{"compound": "BaSeO4", "space_group": "F-43m, cubic", "method": "GGA-PBEsol", "elastic constant C11 [GPa]": 57.89, "elastic constant C12 [GPa]": 38.64, "elastic constant C44 [GPa]": -4.18}
{"compound": "zirconium tantalum carbide ZrTaC2", "space_group": "P-3m1, trigonal", "method": "GGA-PBEsol", "volume [Å³/atom]": 11.8}
{"compound": "scandium nickel phosphide ScNiP", "space_group": "F-43m, cubic", "method": "LDA", "volume [Å³/atom]": 14.3}
{"compound": "Ag2Cu2OS", "space_group": "Cmm2", "system": "-2% uniaxial strain along [100]", "method": "GGA-PBE", "calculated smallest direct gap [eV]": 0.560}
{"compound": "AlB3N4", "space_group": "Imm2, orthorhombic", "system": "pressurized to 4.5 GPa", "method": "LDA", "remark": "doubtful", "hole mass (harmonic mean over directions) [m_e]": 1.137}
{"compound": "lead zinc tin selenide PbZnSnSe4", "space_group": "I-4, tetragonal", "method": "GGA-PBEsol", "mean electron mass [m_e]": 0.73}
{"compound": "CdIn2S4", "space_group": "Fd-3m", "method": "HSEsol", "calculated band gap [eV]": 2.19, "observed": "band gap = 2.3 eV (spinel)"}
{"compound": "FeCaSi2O6", "space_group": "C2/c, monoclinic", "system": "AFM stacking of FM (001) layers", "method": "HSE06", "calculated smallest direct gap [eV]": 3.726, "largest spin moment on one atom [μB]": 3.687}
{"compound": "Ir", "method": "GGA-PBE", "volume [Å³/atom]": 14.5, "observed": "volume = 14.15 Å³/atom (diffraction)"}
{"compound": "InTe", "space_group": "P63/mmc", "method": "rev-vdW-DF2", "calculated smallest direct gap [eV]": 0.173, "observed": "InTe (P63/mmc): band gap = 2.1 eV (film, 1 layer, scanning tunnelling spectroscopy)"}
{"compound": "gallium aluminum nitride GaAlN2", "space_group": "P3m1, trigonal", "system": "P3m1-ordered, unlike-pair fraction 50%", "method": "HSE06", "remark": "doubtful: it includes the strain energy of another functional's geometry", "energy relative to the P3m1 order with 33% unlike pairs [meV/atom]": 0.598}
{"compound": "Al", "space_group": "Fm-3m", "system": "-1% biaxial strain in the (001) plane", "method": "PBEsol+D3(BJ)", "volume [Å³/atom]": 15.3, "observed": "unstrained Al (Fm-3m): volume = 16.41 Å³/atom (diffraction)"}